Computed values

We ran DFT-PBE on FePtNi2 (Pmmm, orthorhombic) (remark: without LO-TO splitting) and found that its ω_max(Γ) is 236 cm-1.

When CuAl5 (Cmmm, orthorhombic) is calculated with EAM (force field) (remark: without LO-TO splitting), the ω_max(Γ) is 407 cm-1.

We ran PET-OMat-S (machine-learned potential) on ordered W0.5Mo0.5N (P63/mmc, hexagonal) (remark: without LO-TO splitting) and found that its ω_max(Γ) is 582 cm-1.

When AuCuSn8 (C222, orthorhombic) is calculated with PET-MAD-S 1.6 (machine-learned potential) (remark: without LO-TO splitting), the ω_max(Γ) is 152 cm-1.

We ran MACE-MPA-0+D3(BJ) (machine-learned potential) on ScSbSe2Te (R3m, rhombohedral) (remark: without LO-TO splitting) and found that its ω_max(Γ) is 237 cm-1.

When ordered In0.2Ga0.8P (R3m, rhombohedral) is calculated with DFT-PBEsol (remark: without LO-TO splitting), the ω_max(Γ) is 382 cm-1.

Measurements on BiSbSe2Te (R3m) find a highest zone-centre phonon of 186.6 cm⁻¹ (5 K, polarised Raman scattering). When BiSbSe2Te (R3m, rhombohedral) is calculated with PBE+D3(BJ) (remark: without LO-TO splitting), the ω_max(Γ) is 181 cm-1.

We ran PET-OMat-S (machine-learned potential) on HfZrCN (P4/mmm) (remark: without LO-TO splitting) and found that its ω_max(Γ) is 540 cm-1.

We ran DFT-PBE on Ga3B2As4Sb (R3m) (remark: without LO-TO splitting) and found that its ω_max(Γ) is 630 cm-1.

We ran DFT-PBE on YSc2AlN4 (C2/m, monoclinic) (remark: without LO-TO splitting) and found that its ω_max(Γ) is 645 cm-1.

We ran SevenNet-0 (machine-learned potential) on BaPd2SbBi (Pmm2, orthorhombic) (remark: without LO-TO splitting) and found that its ω_max(Γ) is 155 cm-1.

When Sn5ZnO6 (Pm, monoclinic) is calculated with PBE+D3(BJ) (remark: without LO-TO splitting), the ω_max(Γ) is 511 cm-1.

We ran DFT-PBE on Ta2VC3 (P-3m1, trigonal) (remark: without LO-TO splitting) and found that its ω_max(Γ) is 659 cm-1.

When YSc2N3 (Immm, orthorhombic) is calculated with DFT-PBEsol (remark: without LO-TO splitting), the ω_max(Γ) is 547 cm-1.

We ran DFT-PBE on CsTlClBr (P4mm, tetragonal) (remark: without LO-TO splitting) and found that its ω_max(Γ) is 109 cm-1.

We ran PET-MAD-S 1.6+D3(BJ) (machine-learned potential) on CaCdI4 (P2/m, monoclinic) (remark: without LO-TO splitting) and found that its ω_max(Γ) is 211 cm-1.

When Cd2ZnCl6 (C2/m, monoclinic) is calculated with PBE+D3(BJ) (remark: without LO-TO splitting), the ω_max(Γ) is 236 cm-1.

We ran DFT-PBE on AgCuBr2 (P3m1, trigonal) (remark: without LO-TO splitting) and found that its ω_max(Γ) is 156 cm-1.

We ran PET-OMat-S (machine-learned potential) on Fe2CoPd (P4/mmm, tetragonal) (remark: without LO-TO splitting) and found that its ω_max(Γ) is 243 cm-1.

When TiHfCN (P4/mmm, tetragonal) is calculated with DFT-PBEsol (remark: without LO-TO splitting), the ω_max(Γ) is 621 cm-1.

We ran PET-OMat-S (machine-learned potential) on ordered Mg0.2Cd0.2Zn0.6S (R3m, rhombohedral) (remark: without LO-TO splitting) and found that its ω_max(Γ) is 377 cm-1.

When ordered AlP0.4As0.6 (I-4m2, tetragonal) is calculated with PET-MAD-S 1.6+D3(BJ) (machine-learned potential) (remark: without LO-TO splitting), the ω_max(Γ) is 460 cm-1.

When MoRu2Al (Fm-3m, cubic) is calculated with DFT-PBEsol (remark: without LO-TO splitting), the ω_max(Γ) is 320 cm-1.

When Hf2ZrS3Se3 (Cm) is calculated with PET-OMAD-S+D3(BJ) (machine-learned potential) (remark: without LO-TO splitting), the ω_max(Γ) is 320 cm-1.

We ran PET-OMAD-S (machine-learned potential) on Pt3Se4Te2 (C2/m, monoclinic) (remark: doubtful: it relaxed to a cell whose proportions differ from the given one's by over 8%; without LO-TO splitting) and found that its ω_max(Γ) is 209 cm-1.

When In3Ga2P3As2 (Imm2) is calculated with SevenNet-0 (machine-learned potential) (remark: without LO-TO splitting), the ω_max(Γ) is 310 cm-1.

We ran DFT (LDA) on InGa2Al2As5 (R3m) (remark: without LO-TO splitting) and found that its ω_max(Γ) is 371 cm-1.

We ran DFT-PBEsol on Li4AgCl5 (I4/mmm, tetragonal) (remark: without LO-TO splitting) and found that its ω_max(Γ) is 365 cm-1.

We ran MACE-MPA-0 (machine-learned potential) on ordered Sr0.5Ca0.5Ni2As2 (C2/m, monoclinic) (remark: without LO-TO splitting) and found that its ω_max(Γ) is 212 cm-1.

We ran DFT-PBE on ordered Cd0.5Hg0.5S0.5Se0.5 (P3m1, trigonal) (remark: without LO-TO splitting) and found that its ω_max(Γ) is 240 cm-1.

We ran SevenNet-0+D3(BJ) (machine-learned potential) on ZnTlGaO4 (R3m, rhombohedral) (remark: without LO-TO splitting) and found that its ω_max(Γ) is 597 cm-1.

We ran SevenNet-0 (machine-learned potential) on Be3ZnO4 (Amm2, orthorhombic) (remark: without LO-TO splitting) and found that its ω_max(Γ) is 865 cm-1.